Simulation summary

When wurtzite ZnTe (P6_3mc, no. 186) is calculated with DFT-LDA, the calculated smallest direct gap is 1.371 eV. Experiment gives ZnTe (P63mc) a band gap of 2.3 eV (nanostructure, micro-photoluminescence of single nanowires at room temperature).
We ran DSH on InBiSe2 (R3m) (+1.5% uniaxial strain along [1-100], other dimensions held) (remark: doubtful: the k-points may have missed a band edge, or a crossing of bands) and found that its calculated smallest direct gap is 0.649 eV.
When ScSb3Se6 (R-3m, no. 166) (-1% biaxial strain in the (0001) plane) is calculated with rev-vdW-DF2 (remark: doubtful: the gap is so narrow that the bands may be crossed or inverted), the calculated smallest direct gap is 0.116 eV.
When PbCd3S4 (Pm, no. 6) (+2.25% biaxial strain in the (001) plane, other dimensions held) is calculated with LC-ωPBE, the calculated smallest direct gap is 7.178 eV.
When InAl5As3P3 (P3m1, no. 156) (at 3 GPa) is calculated with HSE06 hybrid DFT, the calculated smallest direct gap is 2.137 eV.
When MgScAlTe4 (I-4, no. 82) (+1% uniaxial strain along [110]) is calculated with r2SCANh, the calculated smallest direct gap is 2.580 eV.
We ran DFT (PBEsol) on tetragonal SiS2 (at 6 GPa) and found that its calculated smallest direct gap is 1.980 eV.
We ran HSE06 hybrid DFT on RbSrSb (P6_3/mmc, no. 194) and found that its calculated smallest direct gap is 1.131 eV and its directional harmonic mean hole mass ⟨1/mh*⟩⁻¹ is 0.175 mₑ.
We ran mBEEF on RbTe (P-62m, no. 189) (at 2 GPa) and found that its calculated smallest direct gap is 1.407 eV.
When Mg2ZrTiO6 (R3, no. 146) (-1.2% biaxial strain in the (11-20) plane) is calculated with HSE06 hybrid DFT, the calculated smallest direct gap is 5.282 eV.
When BiSb3P4Se4 (P1, no. 1) (on the lattice of BiSb3P4S4) is calculated with rVV10, the calculated smallest direct gap is 0.626 eV.
We ran r2SCAN meta-GGA on CaZn2O3 (Immm, no. 71) (at 5 GPa) and found that its calculated smallest direct gap is 2.676 eV.
When NaLiMgZrSe4 (P2/m, no. 10) (-1.5% uniaxial strain along [100], other dimensions held) is calculated with HSE06 hybrid DFT, the calculated smallest direct gap is 1.260 eV, the directional harmonic mean hole mass ⟨1/mh*⟩⁻¹ is 0.449 mₑ, the strain energy Es is 1.516 meV atom⁻¹ and the σ_uniaxial (tensile > 0) is -1.455 GPa.
We ran HSE06 hybrid DFT on MgCePd2P2 (P-3m1) and found that its calculated smallest direct gap is 0.686 eV and its directional harmonic mean hole mass ⟨1/mh*⟩⁻¹ is 0.916 mₑ.
When ferroelectric orthorhombic ZrO2 (+4.5% shear strain between [010] and [100]) is calculated with DD-RSH-CAM, the calculated smallest direct gap is 6.649 eV. Experiment gives unstrained ZrO2 (monoclinic, P21/c) a smallest direct gap of 5.3 eV (electron energy loss spectroscopy).
When Pb2Hg2SeTe3 (P-4m2) is calculated with GW (G0W0 from r2SCAN), the calculated smallest direct gap is 1.266 eV.